Computed values

beryllium aluminium oxide [No. 51] | DFT-r2SCAN | mean atomic volume 8 Å³ per atom [observed: BeAl2O4 (Pnma): volume = 8.12 Å³/atom (298 K, diffraction)]